Computed values

formula & symmetry & system & method & remark & result & experimental value \\
\hline
trigonal SiC(11$\bar{2}$0) surface & P3m1, no. 156 & t$_{film}$ = 9.3 Å & PBE & doubtful: it includes the strain energy of another functional's geometry & E$_{surf}$ 2.56 J/m^2 & SiC (hexagonal, P63mc): mean surface energy 3 J/m² \\
2H-MoS2 & P63/mmc & Fe substituting for Mo, under +0.75% of biaxial strain in the (0001) plane, 1 in 8 & PBE+D3(BJ) & - & net spin magnetic moment per cell 2 μ_B; maximum spin magnetic moment on a single atom 1.776 μ_B & - \\
monoclinic Mo$_{5}$W$_{2}$(001) surface & C2/m, no. 12 & t$_{film}$ = 10.5 Å & PBE & - & theoretical VBM–CBM gap 0.00 eV & - \\
rhombohedral Co$_{2}$NbScSb$_{2}$(11$\bar{2}$0) surface & R3m, no. 160 & t$_{film}$ = 8.3 Å & PET-OMat-S (machine-learned potential) & - & E$_{surf}$ 1.56 J/m^2 & - \\
TaMoSe4 & P-6m2 & neutral Se vacancy (next to 3 Mo), under -0.75% of biaxial strain in the (0001) plane, 24-atom cell, from the pure elements & PET-OMat-S (machine-learned potential) & doubtful: it includes the strain energy of another functional's geometry & E$_{form}$ 2.96 eV & - \\
monoclinic Al$_{5}$Co$_{2}$(110) surface & C2/m, no. 12 & t$_{film}$ = 10.4 Å & PBE & - & workfunction 4.36 eV & - \\
wurtzite MgO(10$\bar{1}$0) surface & - & t$_{film}$ = 17.2 Å & HSE06 & - & theoretical VBM–CBM gap 4.40 eV & bulk MgO (phase not stated): band gap 7.8 eV (bulk value, approximate) \\
HfSn3S8 & P-3m1 & sheet, 1 layer & rVV10 & - & ionization energy 6.94 eV & - \\
tetragonal Pb$_{2}$Ru & P4$_{2}$/mnm, no. 136 & - & PBEsol & - & atomic volume 25.5 Å^3/atom & - \\
HfSnO4 & Cmmm & (100) surface, 6.7 Å film & r2SCAN & - & electron affinity χ 5.67 eV & - \\
monoclinic Zn$_{6}$S$_{2}$Se$_{3}$Te & Pm, no. 6 & - & MACE-MPA-0 (machine-learned potential) & - & polycrystalline shear modulus in the Voigt-Reuss-Hill approximation 25.00 GPa; VRH Young's modulus 65.15 GPa; Poisson's ratio (Hill) 0.303; v$_{L}$ (polycrystal) 4.269 km/s; transverse elastic wave velocity in the polycrystal 2.269 km/s; θ$_{D}$ from elastic constants 263.9 K & - \\
trigonal GaInP$_{2}$ & P3m1, no. 156 & - & HSE06 & - & theoretical max. energy gap near E$_{F}$ 1.630 eV; theoretical E$_{LUMO}$ − E$_{HOMO}$ 1.630 eV & GaInP2 (alloy, F-43m): band gap 1.9 eV (295 K) \\
MgAs2O6 & P42/mnm & (100) surface, 8.9 Å film & HSE06@PBE & - & ionization energy 9.60 eV & - \\
MoPBr & R3m & sheet, 4 layers & r2SCAN & doubtful & workfunction 3.62 eV & - \\
monoclinic B$_{12}$P$_{6}$As$_{3}$BiSb$_{2}$ & Pm, no. 6 & - & r2SCAN & - & length of lattice vector a 5.878 angstrom; cell parameter along the b axis 6.770 angstrom; c-axis lattice parameter 8.292 angstrom & - \\
orthorhombic Hg$_{2}$K(100) surface & Imma, no. 74 & t$_{film}$ = 10.2 Å & r2SCAN & - & avg. NN distance r$_{NN}$ 3.234 angstrom; film thickness t from the outermost nuclear positions 7.962 angstrom; smallest interatomic separation 3.066 angstrom & - \\